| crystal | space group | case | functional | remark | result | expt. |
|---|---|---|---|---|---|---|
| CeZr3 | Pm-3m | - | GGA-PBE | - | formation energy 0.12 eV/atom | - |
| F–Si(CH2)–NH–Si–Br dimers at +1.5% strain | - | - | GGA-PBE | - | strain and crowding energy 1.13 eV per dimer; ionisation energy 5.31 eV | - |
| (10-1) Ag3 Cs2 F1 Te2 surface | C2/m | - | r²SCAN+rVV10 | - | surface energy 0.34 J/m2 | - |
| (0001) intermetallic YZr2Mo6 surface | P-3m1 | different surface termination | GGA-PBE | - | surface energy 1.91 J/m2 | - |
| Be1 Eu2 F2 Si1 | R3m | - | r²SCAN | - | formation energy -2.21 eV/atom | - |
| barium lanthanum gold silicide (BaLa2Au3Si3) | P-6m2 | - | GGA-PBE | - | volume 24.8 Å³/atom | - |
| thorium cobalt antimonide (ThCoSb) | Pnma | spin-restricted | r²SCAN | - | formation energy -0.62 eV/atom | - |
| Br6 Cl1 Hf2 | C2/m | - | HSE | - | calculated least direct gap 1.28 eV | - |
| (0001) As2 Ni3 S2 surface | P-3m1 | spin-restricted | r²SCAN | - | work function 5.85 eV | - |
| HF with O=C(O)C(F)(F)Cl at 170 °C and 15000 Pa | - | - | B3LYP-D3(BJ) saddle energies with OrbMol vibrations in Eyring rates | the pressure is the additive's, beside 1,000 Pa of HF | helper's share of the nitride's rate 1; log10 of the nitride's etch rate in nm/min -0.48; log10 of the selectivity for nitride 6.82 | - |
| trisodium borate (Na3BO3) | P63/m | - | a calculation of Eu²⁺'s light (r²SCAN+U ΔSCF and a learned potential's force constants) | - | width of Eu²⁺'s emission band at 300 K 375 meV | - |
| 10^17.5 cm⁻³ Al-doped 4H-SiC from growth at 1400 °C and anion share 1 | - | - | HSE06 defect energies in mass action | - | log10 of the holes per cm³ 16.71; supersaturation -1.00 eV | - |
| Ga-containing Ge(001) in equilibrium with a reservoir of Br at Δμ = −0.04 eV | - | - | r²SCAN | - | surface energy 0.263 J/m²; clearing potential -0.854 eV; distance to a phase boundary 0.77 eV; segregation energy -0.0489 eV | - |
| C1 Cl1 Y1 | C2/m | - | r²SCAN+rVV10 | - | calculated band gap 0.00 eV | band gap = 0 eV (a metal, no gap) |
| YIn3Te4 | Pm-3m | - | r²SCAN+rVV10 | - | magnetic moment 0.00 μB/atom | - |
| CaNi2 | P6/mmm | - | r²SCAN | - | largest atomic moment 0.08 μB; magnetisation 0.02 T; size of the spin polarisation at Fermi level 79 %; lead of parallel spins over the best other order 1 meV per magnetic atom | - |